DFT results

compound; space group; case; experiment; functional; result
Ba2TiPbO6; No. 38; +2.4% biaxial strain in the (100) plane; -; GGA-PBEsol; "lattice parameter a 7.993 Å; length of lattice vector b 6.062 Å; cell parameter along the c axis 6.129 Å; crystallographic density Dx 6.998 g/cc; mean nearest-neighbour distance 2.120 Å; minimum distance from Ti to its nearest neighbors 1.817 Å"
CaNi4Si; P6/mmm; -; -; GGA-PBE; "lattice parameter a 5.095 Å; cell parameter along the c axis 7.426 Å"
ZrTi4V2N7; No. 160; -1% biaxial strain in the (0001) plane; -; GGA-PBE; "lattice parameter a 2.983 Å; cell parameter along the c axis 52.10 Å; crystallographic density Dx 5.986 g/cc; mean nearest-neighbour distance 2.104 Å; minimum distance from Ti to its nearest neighbors 2.097 Å; maximum first-shell Ti–neighbour separation r_max 2.130 Å"
W2Nb3; Fmmm; +2% biaxial strain in the (001) plane; -; GGA-PBEsol; "lattice parameter a 3.268 Å; length of lattice vector b 4.621 Å; cell parameter along the c axis 22.44 Å; crystallographic density Dx 12.67 g/cc; mean nearest-neighbour distance 2.743 Å; minimum distance from W to its nearest neighbors 2.681 Å"
Zr2NS; No. 123; -; -; GGA-PBE; "lattice parameter a 3.489 Å; cell parameter along the c axis 4.941 Å; crystallographic density Dx 6.309 g/cc; mean nearest-neighbour distance 2.467 Å"
PtO2; No. 186; -1% uniaxial strain along [1-100]; "unstrained PtO2 (P-3m1): density 10.2 g/cm³; unstrained PtO2 (P63mc): a = 3.1, c = 8.32 Å (powder)"; PBE+D3(BJ); "lattice parameter a 3.123 Å; cell parameter along the c axis 8.477 Å; crystallographic density Dx 10.46 g/cc; mean nearest-neighbour distance 2.039 Å; minimum distance from Pt to its nearest neighbors 2.039 Å; maximum first-shell Pt–neighbour separation r_max 2.045 Å"
ordered Cd0.4Zn0.6S0.8Se0.2; No. 160; -; -; GGA-PBEsol; "lattice parameter a 3.932 Å; cell parameter along the c axis 49.19 Å; crystallographic density Dx 4.752 g/cc; mean nearest-neighbour distance 2.385 Å; minimum distance from S to its nearest neighbors 2.315 Å; maximum first-shell S–neighbour separation r_max 2.502 Å"
Ba2TiSnO6; Pmm2; +0.5% biaxial strain in the (010) plane; -; GGA-PBEsol; "lattice parameter a 4.075 Å; length of lattice vector b 8.042 Å; cell parameter along the c axis 4.123 Å; crystallographic density Dx 6.603 g/cc; mean nearest-neighbour distance 2.136 Å; minimum distance from Sn to its nearest neighbors 2.037 Å"
TeO3; R-3c; -3% biaxial strain in the (0001) plane; unstrained TeO3 (R-3c): a = 4.896, c = 13.022 Å (diffraction), density 5.07 g/cm³; GGA-PBEsol; "lattice parameter a 4.816 Å; cell parameter along the c axis 13.39 Å; crystallographic density Dx 6.502 g/cc; mean nearest-neighbour distance 1.930 Å; minimum distance from Te to its nearest neighbors 1.930 Å; maximum first-shell Te–neighbour separation r_max 1.930 Å"
CoNi3Ge2Si2; No. 99; +1.6% uniaxial strain along [001]; -; GGA-PBEsol; "lattice parameter a 4.465 Å; cell parameter along the c axis 4.837 Å; crystallographic density Dx 7.516 g/cc; mean nearest-neighbour distance 2.371 Å; minimum distance from Ni to its nearest neighbors 2.334 Å; maximum first-shell Ni–neighbour separation r_max 2.730 Å"
LuAlO3; No. 160; -1% biaxial strain in the (0001) plane; unstrained LuAlO3 (perovskite, Pnma): density 8.34 g/cm³ (single crystal); GGA-PBE; "lattice parameter a 3.349 Å; cell parameter along the c axis 17.87 Å; crystallographic density Dx 7.172 g/cc; mean nearest-neighbour distance 1.949 Å; minimum distance from O to its nearest neighbors 1.865 Å; maximum first-shell O–neighbour separation r_max 1.936 Å"
In3Li5O4; No. 12; -; -; GGA-PBE; "lattice parameter a 8.452 Å; length of lattice vector b 6.665 Å; cell parameter along the c axis 6.109 Å; crystallographic density Dx 4.388 g/cc; mean nearest-neighbour distance 2.012 Å; conventional unit cell angle β 103.0 deg"
TaSbO5; No. 107; at 10 GPa; -; GGA-PBE; "lattice parameter a 5.298 Å; cell parameter along the c axis 8.701 Å; crystallographic density Dx 5.203 g/cc; mean nearest-neighbour distance 1.872 Å; minimum distance from Ta to its nearest neighbors 1.815 Å; maximum first-shell Ta–neighbour separation r_max 1.907 Å"
Hf3ZrO8; Amm2; -0.8% uniaxial strain along [010]; -; GGA-PBEsol; "lattice parameter a 3.578 Å; length of lattice vector b 7.063 Å; cell parameter along the c axis 10.29 Å; crystallographic density Dx 9.635 g/cc; mean nearest-neighbour distance 2.058 Å; minimum distance from Zr to its nearest neighbors 2.063 Å"
ordered Mg0.75Zn0.25O; No. 11; -; -; GGA-PBE; "lattice parameter a 5.224 Å; length of lattice vector b 3.022 Å; cell parameter along the c axis 10.02 Å; crystallographic density Dx 4.313 g/cc; mean nearest-neighbour distance 2.122 Å; conventional unit cell angle β 99.98 deg"
CuPt-ordered InP0.5As0.5; No. 160; -1.5% biaxial strain in the (0001) plane; -; GGA-PBE; "lattice parameter a 4.219 Å; cell parameter along the c axis 21.18 Å; crystallographic density Dx 5.118 g/cc; mean nearest-neighbour distance 2.588 Å; minimum distance from P to its nearest neighbors 2.575 Å; maximum first-shell P–neighbour separation r_max 2.580 Å"
CuInSe2; No. 31; -; CuInSe2 (chalcopyrite, I-42d): density 5.77 g/cm³; GGA-PBE; "lattice parameter a 4.192 Å; length of lattice vector b 8.368 Å; cell parameter along the c axis 5.843 Å; crystallographic density Dx 5.449 g/cc; mean nearest-neighbour distance 2.489 Å; minimum distance from Se to its nearest neighbors 2.428 Å"
Cr3Ge; No. 221; -; Cr3Ge (cubic, Pm-3n): density 7.68 g/cm³ (theoretical); GGA-PBEsol; "lattice parameter a 3.616 Å; crystallographic density Dx 8.027 g/cc; mean nearest-neighbour distance 2.557 Å; minimum distance from Cr to its nearest neighbors 2.557 Å; maximum first-shell Cr–neighbour separation r_max 2.557 Å"
SiO2; Pna21; -; SiO2 (hexagonal): density 2650 kg/m³ (298 K); GGA-PBE; "lattice parameter a 5.136 Å; length of lattice vector b 7.129 Å; cell parameter along the c axis 5.098 Å; crystallographic density Dx 2.138 g/cc; mean nearest-neighbour distance 1.625 Å; minimum distance from Si to any other atom 1.625 Å"
SrCu2As2; No. 164; +2.4% biaxial strain in the (0001) plane; -; r²SCAN; "lattice parameter a 4.151 Å; cell parameter along the c axis 7.006 Å; crystallographic density Dx 5.790 g/cc; mean nearest-neighbour distance 2.555 Å; minimum distance from Cu to its nearest neighbors 2.408 Å; maximum first-shell Cu–neighbour separation r_max 2.455 Å"
Nb2CN; No. 166; -0.75% biaxial strain in the (10-10) plane; -; GGA-PBEsol; "lattice parameter a 3.135 Å; cell parameter along the c axis 15.22 Å; crystallographic density Dx 8.201 g/cc; mean nearest-neighbour distance 2.179 Å; minimum distance from N to its nearest neighbors 2.252 Å; maximum first-shell N–neighbour separation r_max 2.263 Å"
Li3Fe2SnO6; No. 2; -; -; PBE+U; "lattice parameter a 3.079 Å; length of lattice vector b 6.130 Å; cell parameter along the c axis 6.729 Å"
Ta5V2C6Si; R3m; +2% biaxial strain in the (0001) plane; -; r²SCAN; "lattice parameter a 3.169 Å; cell parameter along the c axis 56.44 Å; crystallographic density Dx 11.23 g/cc; mean nearest-neighbour distance 2.213 Å; minimum distance from Si to its nearest neighbors 2.756 Å; maximum first-shell Si–neighbour separation r_max 3.169 Å"
KCoSiO4; No. 9; -; -; PBE+U; "lattice parameter a 5.338 Å; length of lattice vector b 9.156 Å; cell parameter along the c axis 8.918 Å; conventional unit cell angle β 91.40 deg"